First-principles data

## TaWCo4 (F-43m, cubic), AFM, alternating (001) planes
PW91 results
density of states within about 0.2 eV of the Fermi level: 1.723 states/eV per atom
largest spin moment on one atom: 0.002 μB

## Cs3Ti2CrF12 (Amm2, orthorhombic)
HSEsol results
magnetic moment: 0.28 μB per atom

## MgCd2ZnO4 (Pm, monoclinic), +3% uniaxial strain parallel to [001]
MACE-MPA-0 (machine-learned potential) results
volume: 14.4 Å³ per atom

## Ga7P6As (Imm2, orthorhombic), +2% uniaxial strain parallel to [100]
DFT (PBE) results
longest distance from Ga to its first shell of neighbours: 2.472 Å
mean transverse strain: -0.429 %

## LiZrNbCo (Pmm2, orthorhombic)
DFT (PBE) results
density: 6.543 g/cm³
mean distance to the nearest neighbour: 2.601 Å
lattice constant a: 2.929 Å
lattice constant b: 4.389 Å
lattice constant c: 9.873 Å
mean distance from the Co site to its 11 nearest neighbours: 2.740 Å

## MnFe2 (P-3m1, trigonal), -4.5% equibiaxial strain in (0001)
DFT-LDA results
strain normal to the (0001) plane: 2.532 %

## ReSeTe, freestanding sheet
DFT (PBE) results
remark: doubtful
work function: 3.53 eV

## L10 TiGa (P4/mmm)
PET-OMAD-S (machine-learned potential) results
lowest optical phonon at the zone centre (negative if imaginary): 192.9 cm⁻¹

## ordered GaP0.5As0.5 (P3m1, trigonal), +0.8% equibiaxial strain in (0001)
HSE06@PBE results
calculated smallest direct gap: 1.480 eV
experimental value: GaP0.5As0.5 (alloy, F-43m): smallest direct gap = 2.04 eV (polycrystal, 1e+17 carriers per cm³, 300 K, electroreflectance)

## hcp Rh (P63/mmc, hexagonal), at p = 4.5 GPa
r2SCAN meta-GGA results
lowest optical phonon at the zone centre (negative if imaginary): 156.8 cm⁻¹

## Fe2CoPtNi4 (Pmm2, orthorhombic)
DFT (PBEsol) results
lattice constant a: 3.562 Å
lattice constant b: 3.606 Å
lattice constant c: 7.020 Å
density: 11.06 g/cm³
mean distance to the nearest neighbour: 2.468 Å
shortest distance from Pt to its first shell of neighbours: 2.535 Å

## 4H-ZnS
DFT-LDA results
volume: 18.9 Å³ per atom
experimental value: volume = 19.81 Å³/atom (4-layer polytype, diffraction)

## HfTi2TaSi4 (Pmmm, orthorhombic)
DFT (PBEsol) results
volume: 15.3 Å³ per atom

## pyrochlore Yb2Ti2O7, +1.5% equibiaxial strain in (001)
DFT (PBEsol) results
remark: 4f levels left out
energy relative to the unstrained cell: 5.971 meV/atom
mean in-plane stress, positive in tension: 5.913 GPa

## Ta4NbVC2N4 (P3m1, trigonal)
DFT (PBE) results
lattice constant a: 2.962 Å
lattice constant c: 17.06 Å
density: 12.14 g/cm³
mean distance to the nearest neighbour: 2.204 Å

## ordered GeS0.25Se1.75 (C2, monoclinic), +1.5% equibiaxial strain in (010)
PET-OMat-S+D3(BJ) (machine-learned potential) results
remark: doubtful: it relaxed to a cell whose proportions differ from the given one's by over 8%
volume: 26.2 Å³ per atom

## Si2GeN4 (P21/m), -1% uniaxial strain along [010]
PBE+D3(BJ) results
hole mass (harmonic mean over directions): 1.206 m_e

## Nb4AlTe8 (F-43m)
SevenNet-l3i5 (machine-learned potential) results
volume: 27.6 Å³ per atom

## Mg2Cd2ZnHgTe6 (P1, triclinic)
r2SCAN meta-GGA results
electron effective mass: 0.12 electron masses

## Y5Mn4Rh11B4 (P4/mmm, tetragonal)
DFT (PBE) results
lattice constant a: 4.163 Å
lattice constant c: 20.83 Å

## Mo3Fe3Al2C2 (P-4m2, tetragonal), at p = 8 GPa
DFT (PBE) results
lattice constant a: 3.954 Å
lattice constant c: 7.824 Å
density: 7.242 g/cm³
mean distance to the nearest neighbour: 2.102 Å
shortest distance from Mo to its first shell of neighbours: 1.977 Å
longest distance from Mo to its first shell of neighbours: 2.049 Å

## Sc5InN6 (P2/m, monoclinic), +1.6% equibiaxial strain in (001)
r2SCAN meta-GGA results
electron effective mass: 0.33 electron masses

## RuO2 (P42/mnm, tetragonal), +1.2% equibiaxial strain in (001)
GFN1-xTB (tight binding) results
energy relative to the unstrained cell: 3.484 meV/atom
mean in-plane stress, positive in tension: 3.243 GPa

## WMoS3Se (P3m1, trigonal), -4.5% uniaxial strain parallel to [0001]
GW (G₀W₀@PBE) results
calculated band gap: 0.86 eV

## AgMg3 (P63/mmc, hexagonal)
DFT (PBEsol) results
volume: 19.5 Å³ per atom

## ordered Sn0.2Si0.8C (R3m, rhombohedral), -1.6% uniaxial strain parallel to [0001]
GFN1-xTB (tight binding) results
hole mass (harmonic mean over directions): 1.254 m_e
energy relative to the unstrained cell: 3.795 meV/atom
uniaxial stress, positive in tension: -6.542 GPa

## cubic InP (F-43m, cubic), uniaxial ε_[110] = -1.5%, ε⊥ = 0
r2SCAN+D3(BJ) results
energy relative to the unstrained cell: 2.387 meV/atom
uniaxial stress, positive in tension: -1.938 GPa

## ZrTiN2 (P4/mmm)
LAK results
density of states within about 0.2 eV of the Fermi level: 0.427 states/eV per atom
mean Fermi velocity: 7.227 10⁵ m/s

## SnPbSi6 (R3m, rhombohedral), using the SnGeSi6 cell parameters
DFT-LDA results
shear modulus (Hill average): 47.29 GPa
Young's modulus (Hill average): 122.9 GPa
elastic constant C11: 174.1 GPa
elastic constant C12: 74.48 GPa
elastic constant C13: 60.90 GPa
elastic constant C33: 179.6 GPa

## AlB3N4 (Imm2, orthorhombic)
r2SCAN meta-GGA results
remark: doubtful: it includes the strain energy of another functional's geometry
formation energy: -0.94 eV per atom

## Ge3Si (P-4m2)
DFT-LDA results
remark: without LO-TO splitting
highest zone-center phonon: 407 cm⁻¹

## WMoSe4 (C2/m), -1.5% uniaxial strain along [010]
GFN1-xTB (tight binding) results
volume: 19.1 Å³ per atom